RbZn2AlS4 (space group I-42m) by DFT-r2SCAN -> average volume per atom 22.6 Å^3/atom
InAlBSb3 (space group Cm) by DFT-r2SCAN (remark: doubtful: the gap is so narrow that the bands may be crossed or inverted) -> theoretical VBM–CBM gap 0.05 eV
cadmium metatantalate (CdTa2O6) (space group Imm2) by DFT-r2SCAN (remark: without LO-TO splitting) -> highest-frequency Γ mode without LO–TO splitting 940 cm⁻¹
In5AsSb4 (space group R3m), in the unit cell of Ga5AsSb4 by DFT-HSE06 -> theoretical direct gap Eg,dir 0.346 eV
Mo3Ge4Si2 (space group C222), in the unit cell of Ta3Ge4Si2 by DFT-r2SCAN (remark: doubtful: the gap is so narrow that the bands may be crossed or inverted) -> theoretical direct gap Eg,dir 0.334 eV
Er2BiTe (space group R-3m) by DFT-r2SCAN -> magnetic moment per atom 1.33 μ_B/atom
PtPdNi2Si2 (space group P4mm), +1.6% strain along the [001] axis, no transverse cell relaxation by DFT-PBEsol -> electron-phonon resistivity at 300 K 13.2 μΩ·cm
hafnium oxide (HfO2) (space group C2/m) by DFT-PBEsol -> VRH shear modulus G 54.26 GPa, Young's modulus (Voigt–Reuss–Hill average) 148.3 GPa, speed of sound (shear waves, polycrystal) 2.577 km s⁻¹, ΘD (elastic) 356.5 K; vs experimental value: HfO2 (P21/c): shear modulus 109.2 GPa (powder, sonic resonance at room temperature), Debye temperature 484 K (polycrystal, from elastic constants, from sonic-resonance elastic moduli); HfO2 (phase not stated): Young's modulus 220 GPa
VGeAs (space group I4mm), in the unit cell of NbGeAs by optB88-vdW -> lowest optical phonon frequency at Γ (imaginary shown as negative) 93.57 cm⁻¹
In2GaAlP4 (space group Cm) by DFT-PBEsol (remark: without LO-TO splitting) -> highest-frequency Γ mode without LO–TO splitting 420 cm⁻¹
SiGe9 (space group Cm) by DFT-HSE06 -> theoretical direct gap Eg,dir 1.033 eV, directional harmonic mean hole mass ⟨1/mh*⟩⁻¹ 0.093 m₀
Zn2SSe (space group P3m1) by DFT-r2SCAN -> volumetric mass density 4.752 g/cc, mean NN distance 2.364 angstrom, a-axis length 3.901 angstrom, c lattice constant 6.412 angstrom, d_min(Zn–any atom) 2.333 angstrom
ZnAlNO (space group Pmc21) by DFT-PBEsol (remark: without LO-TO splitting) -> highest-frequency Γ mode without LO–TO splitting 770 cm⁻¹
SrCa4Mg (space group P4/mmm) by DFT-HSE06 (remark: without LO-TO splitting) -> highest-frequency Γ mode without LO–TO splitting 189 cm⁻¹
rhombohedral Sb2Te3 (space group R-3m), +1.6% uniaxial strain along [1-100], other dimensions held by r2SCAN+D3(BJ) -> strain energy Es 1.956 meV/atom, applied uniaxial stress (σ > 0 for tension) 1.185 GPa
WPt2 (space group I4/mmm) by MACE-MPA-0 (machine-learned potential) -> ΔHf -0.21 eV/atom
Cs3SO4F (space group P-43m) by PBEsol+D4 -> Hill-averaged Poisson ratio 0.311, longitudinal sound speed in the polycrystalline material 3.249 km s⁻¹, speed of sound (shear waves, polycrystal) 1.703 km s⁻¹, ΘD (elastic) 201.5 K
CuAl7 (space group Pmmm) by GAM (remark: doubtful) -> DOS within ~0.2 eV of EF 0.371 states/eV per atom
high-temperature hexagonal barium aluminate, [1-100] axis strained uniaxially by -0.75% by DFT-HSE06 -> strain averaged over the two transverse directions 0.197 %
MgSiO3 (space group R32) by DFT-r2SCAN (remark: without LO-TO splitting) -> highest-frequency Γ mode without LO–TO splitting 843 cm⁻¹; vs experimental value: MgSiO3 (R-3): highest zone-centre phonon 802 cm⁻¹ (powder, 293 K, Raman spectroscopy)
ScAl4As5 (space group I-4) by AM05 -> ΔHf -0.45 eV/atom
IrPtAl4 (space group C2/m) by DFT-HSE06 -> DOS within ~0.2 eV of EF 0.183 states/eV per atom, VRH shear modulus G 93.83 GPa, Young's modulus (Voigt–Reuss–Hill average) 240.5 GPa, Hill-averaged Poisson ratio 0.281, longitudinal sound speed in the polycrystalline material 5.661 km s⁻¹, speed of sound (shear waves, polycrystal) 3.122 km s⁻¹
SrPt3Zn2 (space group P6/mmm) by PBEsol+SOC -> DOS within ~0.2 eV of EF 0.362 states/eV per atom
TiSnPtS6 (space group R3), (0001) in-plane biaxial strain of -2.4% by HSE06+D3(BJ) -> theoretical direct gap Eg,dir 1.928 eV, strain energy Es 11.87 meV/atom, mean in-plane stress σ∥ (positive = tensile) -4.113 GPa
Cs2SrSn2S4 (space group C2/m) by DFT-PBEsol -> electron effective mass m* 0.41 m₀
YNiAl2 (space group Cmcm) by r2SCAN+rVV10 -> ΔHf -0.69 eV/atom
A15 Cr3Pt (space group Pm-3n) by HSEsol -> theoretical VBM–CBM gap 0.00 eV
Pd2Cu2Sn (space group I4mm), in the unit cell of Au2Cu2Sn by DFT-r2SCAN -> lowest optical phonon frequency at Γ (imaginary shown as negative) 56.74 cm⁻¹
L12-ordered Ni3Co by HISS -> lowest optical phonon frequency at Γ (imaginary shown as negative) 219.4 cm⁻¹
NaLuTe2 (space group R-3m) by DFT-r2SCAN -> electron effective mass m* 0.44 m₀
La5YAl2C2 (space group I4/mmm) by DFT-r2SCAN -> ΔHf -0.35 eV/atom
Ag5Sn (space group P-62m), (0001) in-plane biaxial strain of +2% by DFT-HSE06 -> lowest optical phonon frequency at Γ (imaginary shown as negative) 66.40 cm⁻¹